Calculated properties

With DFT-PBEsol, we obtain for K2Sc2TeSeS2 in Cm an aggregate compressional wave velocity V_P of 4.580 km s⁻¹, a polycrystalline transverse sound velocity of 2.664 km s⁻¹ and a Debye temperature Θ_D from the average sound velocity of 300.3 K.
With SevenNet-l3i5 (machine-learned potential), we obtain for AlPdCoSc in F-43m an aggregate compressional wave velocity V_P of 5.212 km s⁻¹, a polycrystalline transverse sound velocity of 1.933 km s⁻¹ and a Debye temperature Θ_D from the average sound velocity of 265.0 K.
With DFT-PBEsol, we obtain for AlNiCoRu in I-4m2 an aggregate compressional wave velocity V_P of 5.962 km s⁻¹, a polycrystalline transverse sound velocity of 2.840 km s⁻¹ and a Debye temperature Θ_D from the average sound velocity of 416.2 K.
When Mg2Ge (Fm-3m) is measured, the Debye temperature is 363 K. Calculations on cubic Mg2Ge with vdW-DF yield an aggregate compressional wave velocity V_P of 6.162 km s⁻¹, a polycrystalline transverse sound velocity of 3.889 km s⁻¹ and a Debye temperature Θ_D from the average sound velocity of 449.0 K.
Calculations on Ti15In6Bi2As in Fmmm with DFT-PBEsol yield an aggregate compressional wave velocity V_P of 5.093 km s⁻¹, a polycrystalline transverse sound velocity of 2.778 km s⁻¹ and a Debye temperature Θ_D from the average sound velocity of 353.4 K.
With DFT-r2SCAN, we obtain for Sn2PtIrMn2 in P-4m2 an aggregate compressional wave velocity V_P of 4.018 km s⁻¹, a polycrystalline transverse sound velocity of 1.821 km s⁻¹ and a Debye temperature Θ_D from the average sound velocity of 226.3 K.
With DFT-PBEsol, we obtain for ZrRb2Cl6 in I4/m (remark: doubtful) an aggregate compressional wave velocity V_P of 2.340 km s⁻¹, a polycrystalline transverse sound velocity of 1.252 km s⁻¹ and a Debye temperature Θ_D from the average sound velocity of 135.7 K.
Calculations on Ga2Al3N3As2 in C2 with DFT-PBEsol yield an aggregate compressional wave velocity V_P of 6.734 km s⁻¹, a polycrystalline transverse sound velocity of 3.764 km s⁻¹ and a Debye temperature Θ_D from the average sound velocity of 509.2 K.
With PET-MAD-S 1.6+D3(BJ) (machine-learned potential), we obtain for Ba2NaO6At in Fm-3m an aggregate compressional wave velocity V_P of 4.925 km s⁻¹, a polycrystalline transverse sound velocity of 2.924 km s⁻¹ and a Debye temperature Θ_D from the average sound velocity of 390.3 K.
Calculations on Ga6AlInAs7Sb in Cm with PET-OMAD-S (machine-learned potential) yield an aggregate compressional wave velocity V_P of 4.466 km s⁻¹, a polycrystalline transverse sound velocity of 2.520 km s⁻¹ and a Debye temperature Θ_D from the average sound velocity of 289.1 K.
Calculations on Ni4Cu4Ru in I4/mmm with DFT-r2SCAN yield an aggregate compressional wave velocity V_P of 5.560 km s⁻¹, a polycrystalline transverse sound velocity of 2.782 km s⁻¹ and a Debye temperature Θ_D from the average sound velocity of 413.1 K.
With DFT-PBEsol, we obtain for Cu2Y2O2SeS in Imma an aggregate compressional wave velocity V_P of 5.004 km s⁻¹, a polycrystalline transverse sound velocity of 2.631 km s⁻¹ and a Debye temperature Θ_D from the average sound velocity of 353.3 K.
In experiments on Al2MgO4 (Fd-3m), the longitudinal speed of sound is 9.95 km/s (spinel, mean value for mineral), the transverse speed of sound is 5.522 km/s (spinel, single crystal, 298 K, natural spinel disordered by heat treatment, isotropic average from single-crystal elastic constants, resonant ultrasound) and the Debye temperature is 879 K (spinel, 298 K, from elastic constants, from room-temperature elastic data). Calculations on normal spinel Al2MgO4 with SevenNet-l3i5 (machine-learned potential) yield an aggregate compressional wave velocity V_P of 9.435 km s⁻¹, a polycrystalline transverse sound velocity of 5.226 km s⁻¹ and a Debye temperature Θ_D from the average sound velocity of 811.5 K.
Calculations on Pt6Ni2Al in C2/m with DFT-PBEsol yield an aggregate compressional wave velocity V_P of 4.604 km s⁻¹, a polycrystalline transverse sound velocity of 2.250 km s⁻¹ and a Debye temperature Θ_D from the average sound velocity of 313.4 K.
Calculations on ZnAgPS2O2 in C2 with DFT-PBEsol yield an aggregate compressional wave velocity V_P of 4.033 km s⁻¹, a polycrystalline transverse sound velocity of 2.013 km s⁻¹ and a Debye temperature Θ_D from the average sound velocity of 259.2 K.
With SevenNet-0 (machine-learned potential), we obtain for In8Ag3Au in Pm-3m an aggregate compressional wave velocity V_P of 2.593 km s⁻¹, a polycrystalline transverse sound velocity of 0.966 km s⁻¹ and a Debye temperature Θ_D from the average sound velocity of 111.1 K.
Calculations on SrCa3Au2O4Cl2 in Pm with DFT-PBEsol yield an aggregate compressional wave velocity V_P of 4.107 km s⁻¹, a polycrystalline transverse sound velocity of 2.000 km s⁻¹ and a Debye temperature Θ_D from the average sound velocity of 249.7 K.
With PET-OMat-S (machine-learned potential), we obtain for Al3In2P2Sb3 in Imm2 an aggregate compressional wave velocity V_P of 4.575 km s⁻¹, a polycrystalline transverse sound velocity of 2.568 km s⁻¹ and a Debye temperature Θ_D from the average sound velocity of 279.4 K.
As measured, ScN (Fm-3m) has a Debye temperature of 721 K. Calculations on zinc-blende ScN in F-43m with DFT-HSE06 yield an aggregate compressional wave velocity V_P of 8.031 km s⁻¹, a polycrystalline transverse sound velocity of 3.849 km s⁻¹ and a Debye temperature Θ_D from the average sound velocity of 529.9 K.
With PET-OMat-S (machine-learned potential), we obtain for In5GaAl2As8 in Amm2 an aggregate compressional wave velocity V_P of 4.330 km s⁻¹, a polycrystalline transverse sound velocity of 2.433 km s⁻¹ and a Debye temperature Θ_D from the average sound velocity of 267.8 K.
Calculations on NiPdCoFe in P4mm with DFT-PBEsol yield an aggregate compressional wave velocity V_P of 5.944 km s⁻¹, a polycrystalline transverse sound velocity of 3.178 km s⁻¹ and a Debye temperature Θ_D from the average sound velocity of 464.2 K.
Experiment gives SnSe (Pnma) a longitudinal speed of sound of 2730 m/s (ultrasonic pulse echo), a transverse speed of sound of 1250 m/s (ultrasonic pulse echo) and a Debye temperature of 189 K (polycrystal, calorimetric, T^3 term of the low-temperature heat capacity). Calculations on rock-salt SnSe with DFT-r2SCAN yield an aggregate compressional wave velocity V_P of 3.985 km s⁻¹, a polycrystalline transverse sound velocity of 2.306 km s⁻¹ and a Debye temperature Θ_D from the average sound velocity of 253.0 K.
With DFT-PBEsol, we obtain for Bi2La8AsP3Te2 in C2/m an aggregate compressional wave velocity V_P of 4.159 km s⁻¹, a polycrystalline transverse sound velocity of 2.341 km s⁻¹ and a Debye temperature Θ_D from the average sound velocity of 248.7 K.
With DFT-PBEsol, we obtain for cubic SrSnO3 in Pm-3m an aggregate compressional wave velocity V_P of 6.706 km s⁻¹, a polycrystalline transverse sound velocity of 3.869 km s⁻¹ and a Debye temperature Θ_D from the average sound velocity of 538.6 K.
With PET-OMat-S (machine-learned potential), we obtain for Ga6In2AsP3Sb4 in Fmm2 an aggregate compressional wave velocity V_P of 4.316 km s⁻¹, a polycrystalline transverse sound velocity of 2.483 km s⁻¹ and a Debye temperature Θ_D from the average sound velocity of 273.4 K.
With PET-MAD-S 1.6 (machine-learned potential), we obtain for Tl2GeF6 in Fm-3m an aggregate compressional wave velocity V_P of 2.429 km s⁻¹, a polycrystalline transverse sound velocity of 1.363 km s⁻¹ and a Debye temperature Θ_D from the average sound velocity of 174.5 K.
With DFT-PBEsol, we obtain for Cr2MnTeO8 in Cmmm (remark: not the ground state) an aggregate compressional wave velocity V_P of 7.601 km s⁻¹, a polycrystalline transverse sound velocity of 4.109 km s⁻¹ and a Debye temperature Θ_D from the average sound velocity of 632.6 K.
Calculations on Mn6V5Ge in Cmmm with DFT-PBEsol yield an aggregate compressional wave velocity V_P of 7.256 km s⁻¹, a polycrystalline transverse sound velocity of 3.935 km s⁻¹ and a Debye temperature Θ_D from the average sound velocity of 579.9 K.
Calculations on In6AsP5 in P31m with PET-OMat-S+D3(BJ) (machine-learned potential) yield an aggregate compressional wave velocity V_P of 4.553 km s⁻¹, a polycrystalline transverse sound velocity of 2.467 km s⁻¹ and a Debye temperature Θ_D from the average sound velocity of 276.5 K.
With DFT-PBEsol, we obtain for FeNi4Al in C2/m an aggregate compressional wave velocity V_P of 6.248 km s⁻¹, a polycrystalline transverse sound velocity of 3.269 km s⁻¹ and a Debye temperature Θ_D from the average sound velocity of 491.0 K.
With DFT-PBEsol, we obtain for BaPo in Fm-3m an aggregate compressional wave velocity V_P of 2.783 km s⁻¹, a polycrystalline transverse sound velocity of 1.569 km s⁻¹ and a Debye temperature Θ_D from the average sound velocity of 146.9 K.
Calculations on CaSr2BaS4 in Cmmm with GAM yield an aggregate compressional wave velocity V_P of 4.993 km s⁻¹, a polycrystalline transverse sound velocity of 2.946 km s⁻¹ and a Debye temperature Θ_D from the average sound velocity of 318.3 K.